HfSeTe in P3m1, no. 156, -3% uniaxial strain along [1-100] by PBE+D3(BJ) → calculated energy band gap 0.00 eV
cubic antiperovskite Ca3GeO in Pm-3m by PBEsol → calculated energy band gap 0.00 eV [experiment: Ca3GeO (Imma): optical gap 0.8 eV (from a Tauc plot for a direct gap, at room temperature, by diffuse reflectance, on a pressed powder)]
tetragonal BaTiO3 in P4mm, +0.75% biaxial strain in the (001) plane by HSE06 → calculated energy band gap 3.29 eV [experiment: unstrained BaTiO3 (P4mm): band gap 3.2 eV]
Ag3Br2Cl2Li in P4mm, no. 99 by PBE → calculated energy band gap 0.86 eV
Mg6Se8SnZn in C2/m, no. 12, -3% biaxial strain in the (001) plane, other dimensions held by HSE06@PBE → calculated energy band gap 0.71 eV
AlGaO3 in R-3, no. 148 by HSE06@PBE → calculated energy band gap 5.52 eV [experiment: AlGaO3 (alloy, R-3c): band gap 6.45 eV (film, XPS energy-loss onset)]
beta-quartz germanium(IV) oxide by HSE06+D3(BJ) → calculated energy band gap 5.15 eV [experiment: GeO2 (amorphous): optical gap 5.6 eV (absorption edge, fused glass)]
K2SnCl6 in Fm-3m, +2.4% uniaxial strain along [110] by r2SCAN → calculated energy band gap 2.78 eV
BiFeO3 in P4mm, +0.8% biaxial strain in the (001) plane by rev-vdW-DF2 → calculated energy band gap 0.50 eV
RuGe in F-43m by PBE → calculated energy band gap 0.29 eV [experiment: RuGe (B20 cubic, P213): band gap 0.15 eV (ceramic, electrical resistivity)]
FeCoPd2 in Fm-3m, on the lattice of FeCoMn2 by PBEsol → calculated energy band gap 0.00 eV
ordered Ge0.3125Si0.6875 in Pm, no. 6, -1% biaxial strain in the (010) plane by r2SCAN0 → calculated energy band gap 1.50 eV